[HSE06] CuGaI4 in I-4, at 0.5 GPa: calculated VBM–CBM gap = 3.04 eV
[HSE06] Ba₂MgS₂Br₂ in I4/mmm, -2% biaxial strain in the (100) plane: calculated VBM–CBM gap = 3.48 eV
[HSE06] K₃PS₃ in R3m: calculated VBM–CBM gap = 3.72 eV
[CAM-B3LYP] trirutile MgBi₂O₆, +1% biaxial strain in the (001) plane, other dimensions held: calculated VBM–CBM gap = 3.90 eV; vs measured: unstrained MgBi2O6 (trirutile, P42/mnm): band gap = 1.66 eV (powder, UV-Vis diffuse reflectance)